Computed values

formula; space group; system; theory; remark; result; measured
cubic cadmium zinc oxide CdZn3O4; P-43m; on the lattice of MgZn3O4; MS2; -; electron effective mass m* 0.07 m₀; -
AlB2-type scandium diboride; -; +1.6% biaxial strain in the (10-10) plane; DFT (r2SCAN); -; resistivity ρ at 300 K 9.7 micro-ohm cm; unstrained ScB2 (P6/mmm): resistivity = 55 μΩ cm
cubic Hf-Zr-Ni-Sn compound HfZr3Ni4Sn4; P-43m; -; PET-OMAD-S (machine-learned potential); -; mean atomic volume 18.6 Å^3/atom; -
cubic strontium chloride; -; +3% biaxial strain in the (001) plane; PET-OMat-S (machine-learned potential); -; "E_strained − E_unstrained 11.66 meV atom⁻¹; average in-plane stress (tensile positive) 2.027 GPa"; -
cubic Rb2AgBiCl6 (rubidium silver bismuth chloride); Fm-3m; -; DFT (PBEsol); -; mh* (harmonic average over directions) 0.381 m₀; -
GaAl3N4; I-42m; -3% biaxial strain in the (100) plane; DFT (PBE); -; mean atomic volume 10.6 Å^3/atom; -
cubic Ag-Sn compound AgSn2; Fm-3m; -; WC; doubtful; "near-Fermi-level density of states (DOS, window half-width ≈ 0.2 eV) 0.536 states/eV per atom; avg. Fermi velocity vF 10.20 10⁵ m/s"; -
ZB indium phosphide; -; -0.75% biaxial strain in the (111) plane; GFN1-xTB (tight binding); -; "E_strained − E_unstrained 1.136 meV atom⁻¹; average in-plane stress (tensile positive) -0.923 GPa"; -
cubic ScS (scandium monosulfide); Fm-3m; on the lattice of YS; DFT (LDA); -; "near-Fermi-level density of states (DOS, window half-width ≈ 0.2 eV) 0.650 states/eV per atom; avg. Fermi velocity vF 6.198 10⁵ m/s; direction-averaged ωp 5.857 eV; bulk resistivity × MFP, directional mean 9.395 10⁻¹⁶ Ω m²"; -
tetragonal strontium zinc nitride Sr2ZnN2; I4/mmm; -; DFT (PBEsol); -; mean atomic volume 18.6 Å^3/atom; volume = 19.24 Å³/atom (diffraction)
antifluorite sodium telluride; -; at 6 GPa; PBEsol on HSE06 bands+SOC; -; "direction-averaged μe at 300 K 243.0 cm²/Vs; μp at 300 K (isotropic average) 11.80 cm²/Vs"; -
tetragonal ruthenium nickel silicide RuNiSi4; P4/mmm; -; MACE-MPA-0 (machine-learned potential); doubtful: it relaxed to a cell whose proportions differ from the given one's by over 8%; mean atomic volume 14.4 Å^3/atom; -